## Ca₃Al₂GaSi₂NbO₁₄ in C2
r2SCAN results
volume: 12.0 Å³ per atom

## CdZnSi₂P₄ in I4̄
r2SCAN results
volume: 20.1 Å³ per atom

## Rb₂Pd₃Se₄ in Fmmm
rMS-RPBEl results
volume: 30.8 Å³ per atom

## α-PbO2 in Pbcn, +0.5% uniaxial strain along [100]
HSE06 results
volume: 13.5 Å³ per atom
experiment: unstrained PbO2 (Pbcn): volume = 13.49 Å³/atom (diffraction)

## InBiO₄ in Cmmm, +1.5% isotropic strain within the (001) plane
PBEsol results
volume: 13.7 Å³ per atom

## MoCuAl₄ in I4/mmm
WC results
volume: 17.6 Å³ per atom

## Cu2MgSiS4 in Pc
PBEsol results
volume: 18.3 Å³ per atom
experiment: Cu2MgSiS4 (Pmn21): volume = 18.83 Å³/atom (293 K, diffraction)

## Al₅N₂P₂Sb in R3m, +2.25% [112̄0] uniaxial strain
HSE06 results
volume: 17.4 Å³ per atom

## CsAcSSe in R3m
PBEsol results
volume: 35.6 Å³ per atom

## CaLiSn in I4/mmm
PET-OMAD-S (machine-learned potential) results
volume: 25.1 Å³ per atom

## GaAl2N2P in Cm, +2.4% biaxial strain in the (100) plane
MS0 results
volume: 13.9 Å³ per atom

## Ca₃NSb in Pm3̄m
PET-OMAD-S+D3(BJ) (machine-learned potential) results
volume: 21.2 Å³ per atom
experiment: volume = 22.87 Å³/atom (diffraction)

## HfV2MoO6 in R3
PBEsol results
remark: doubtful
volume: 10.7 Å³ per atom

## ZrRhPdAl in I4̄m2
PBEsol results
volume: 15.7 Å³ per atom

## PSF₃ in Pmn2₁, external pressure of 0.5 GPa
HSE06+D3 results
remark: doubtful: two programs disagree under rVV10
volume: 18.6 Å³ per atom

## AgAuSe₂ in C2/m
vdW-DF results
remark: doubtful: it relaxed to a cell whose proportions differ from the given one's by over 8%
volume: 26.6 Å³ per atom

## Mg₂Cd₃S₅ in I4̄m2
PET-OMAD-S (machine-learned potential) results
volume: 23.8 Å³ per atom

## ScLiS2 in P3m1
r2SCAN results
volume: 19.6 Å³ per atom

## BaSr₃Mg₂As₄ in Cm
mBEEF results
volume: 30.0 Å³ per atom

## Mg₂Hg₂STe₃ in Pmm2
PBEsol0+SOC results
volume: 30.5 Å³ per atom

## AcLuS₃ in Cmcm
HISS results
volume: 24.7 Å³ per atom

## CaScCu₂Si₂ in P3̄m1
SevenNet-0 (machine-learned potential) results
volume: 17.6 Å³ per atom

## CdHg2S3 in Cc
PET-OMat-S (machine-learned potential) results
volume: 26.7 Å³ per atom

## SnPtO₄ in Fdd2
r2SCAN results
volume: 11.5 Å³ per atom

## Ru₂Pt in P6̄m2
vdW-DF3-opt1 results
volume: 14.1 Å³ per atom

## BaAuO2 in C2/m
HSE03 results
volume: 23.3 Å³ per atom

## Ga₂Te₅ in I4/m, +1.2% isotropic strain within the (001) plane
PET-MAD-S 1.6 (machine-learned potential) results
volume: 33.1 Å³ per atom

## Zr₂InAl in P4/mmm, -0.5% isotropic strain within the (100) plane
PET-MAD-S 1.6 (machine-learned potential) results
volume: 20.4 Å³ per atom

## InSn₂ in I4/mmm
PBEsol results
remark: doubtful: it relaxed to a cell whose proportions differ from the given one's by over 8%
volume: 26.4 Å³ per atom

## Cs₃CuF₆ in P1̄
r2SCAN+D3(BJ)-ATM results
volume: 20.2 Å³ per atom

## Sr₂IrRuFe₂Sn₄ in C222
PBEsol results
volume: 21.7 Å³ per atom

## CuInSSe in I2₁2₁2₁
PBEsol results
volume: 22.3 Å³ per atom